We ran DFT-PBEsol on Sc$_{3}$InO (Pm$\bar{3}$m) and found that its volume is 17.0 Å³ per atom. We ran PET-OMat-S (machine-learned potential) on ScAgS$_{2}$ (P3m1) (remark: without LO-TO splitting) and found that its highest zone-center phonon is 341 cm⁻¹. We ran LMBJ on BaMg$_{3}$Te$_{4}$ (Pm$\bar{3}$m) and found that its calculated band gap is 0.51 eV. As measured, unstrained PdSe2 (Pbca) has a volume of 21.20 Å³/atom (diffraction). When 1T-PdSe2 (P-3m1) (-2% uniaxial strain along [0001]) is calculated with DFT-r2SCAN, the volume is 20.2 Å³ per atom. We ran vdW-DF-cx on Au$_{2}$Sn (P4/nmm) and found that its density of states within about 0.2 eV of the Fermi level is 0.321 states/eV per atom. We ran CAM-B3LYP on Li$_{3}$ClI$_{2}$ (Imm2) and found that its calculated band gap is 7.92 eV. When PdAu$_{2}$Zn$_{2}$ (R$\bar{3}$m) (-1.5% biaxial strain in the (0001) plane) is calculated with MACE-MPA-0 (machine-learned potential), the volume is 15.9 Å³ per atom. We ran DFT-r2SCAN on Ir2PbGe (P-6m2) and found that its volume is 18.6 Å³ per atom. We ran DFT-PBEsol on LaIr$_{3}$Ni$_{2}$ (P6/mmm) and found that its bulk modulus is 221 GPa. When BeCdHgSe$_{3}$ (P3m1) is calculated with rMGGAC, the hole mass (harmonic mean over directions) is 0.386 m_e. We ran r2SCAN+D3(BJ) on TaNO (C2/m) (-4.5% uniaxial strain along [001]) and found that its static dielectric constant is 39.3. We ran DFT-HSE06 on Ta$_{2}$VCo$_{3}$ (R$\bar{3}$m) and found that its bulk modulus is 263 GPa. When Ti$_{3}$Ru$_{4}$Al (Pmmm) is calculated with DFT-r2SCAN, the formation energy is -0.86 eV per atom. We ran DFT (LDA) on Mo$_{2}$RuRh$_{3}$Si$_{2}$ (I4mm) (-0.8% uniaxial strain along [110]) and found that its density of states within about 0.2 eV of the Fermi level is 0.470 states/eV per atom. We ran DFT-r2SCAN on Y$_{2}$NiAuC (P4/mmm) (on the lattice of Y2NiCuC) and found that its resistivity times mean free path, ρλ (in the basal plane) is 15.96 10⁻¹⁶ Ω m² and its resistivity times mean free path, ρλ (along c) is 7.490 10⁻¹⁶ Ω m². When TiV3C4 (Pmm2) is calculated with r2SCAN+rVV10, the volume is 11.7 Å³ per atom. When PtSn$_{3}$S$_{8}$ (R$\bar{3}$m) is calculated with optB86b-vdW (remark: doubtful: it includes the strain energy of another functional's geometry), the formation energy is -0.55 eV per atom. We ran MACE-MPA-0 (machine-learned potential) on CdZnIn$_{4}$O$_{8}$ (R3m) and found that its elastic constant C44 is 36.18 GPa, its Poisson's ratio (Hill average) is 0.352, its longitudinal speed of sound in a polycrystal is 5.361 km/s, its transverse speed of sound in a polycrystal is 2.563 km/s and its elastic Debye temperature is 357.5 K. We ran PET-OMat-S+D3(BJ) (machine-learned potential) on H$_{2}$AlBr$_{5}$ (P1) and found that its lowest optical phonon at the zone centre (negative if imaginary) is 30.01 cm⁻¹. When BaIn$_{2}$Ga$_{2}$ (I4/mmm) (at 6 GPa) is calculated with AM05, the density of states within about 0.2 eV of the Fermi level is 0.206 states/eV per atom. When AgCu (P6$_{3}$/mmc) (on the lattice of SnCu) is calculated with DFT-HSE06, the density of states within about 0.2 eV of the Fermi level is 0.240 states/eV per atom and the mean Fermi velocity is 9.777 10⁵ m/s. We ran SevenNet-l3i5 (machine-learned potential) on NiCuGaAl (F$\bar{4}$3m) and found that its volume is 12.7 Å³ per atom. When Sc$_{6}$O (P$\bar{3}$1m) (-3% uniaxial strain along [0001]) is calculated with DFT-HSE06, the volume is 20.7 Å³ per atom. We ran rVV10 on GeBiTe$_{3}$ (R$\bar{3}$) and found that its density is 6.346 g/cm³, its mean distance to the nearest neighbour is 2.733 Å, its lattice constant a is 7.521 Å, its lattice constant c is 21.30 Å and its mean distance from the Bi site to its 6 nearest neighbours is 3.227 Å. When TaAu (P4/mmm) (on the lattice of TaPt) is calculated with DFT-PBEsol, the density of states within about 0.2 eV of the Fermi level is 0.692 states/eV per atom, the mean Fermi velocity is 6.263 10⁵ m/s, the Drude plasma energy (mean over directions) is 7.370 eV, the Drude plasma energy (in the basal plane) is 8.142 eV, the Drude plasma energy (along c) is 5.511 eV and the resistivity times mean free path, ρλ (mean over directions) is 6.780 10⁻¹⁶ Ω m². When Zr$_{2}$VGa$_{3}$ (R$\bar{3}$m) is calculated with PBEsol+SOC, the density of states within about 0.2 eV of the Fermi level is 0.863 states/eV per atom, the largest spin moment on one atom is 0.405 μB and the largest orbital moment on one atom, in size is 0.020 μB. When Sr$_{2}$CN$_{2}$F$_{2}$ (P$\bar{3}$m1) (+1% uniaxial strain along [1-100]) is calculated with SevenNet-l3i5 (machine-learned potential), the energy relative to the unstrained cell is 0.353 meV/atom and the uniaxial stress, positive in tension is 0.653 GPa. We ran r2SCAN+D3(BJ)-ATM on GeHfO$_{4}$ (P2$_{1}$/c) and found that its electron effective mass is 0.45 electron masses. We ran DFT-HSE06 on GaAlAsSb (Pmm2) (-2.4% biaxial strain in the (001) plane) and found that its calculated band gap is 0.79 eV. We ran N12 on Cs$_{3}$AuBr$_{2}$ (I4/mmm) and found that its formation energy is -1.21 eV per atom. We ran GAM on Sr$_{2}$Ag$_{3}$In (Cm) and found that its density of states within about 0.4 eV of the Fermi level is 0.569 states/eV per atom. We ran DFT-PBEsol on TiCo$_{4}$Cu$_{3}$ (I4/mmm) and found that its density is 8.751 g/cm³, its mean distance to the nearest neighbour is 2.493 Å, its lattice constant a is 3.556 Å, its lattice constant c is 14.23 Å and its mean distance from the Cu site to its 8 nearest neighbours is 2.507 Å.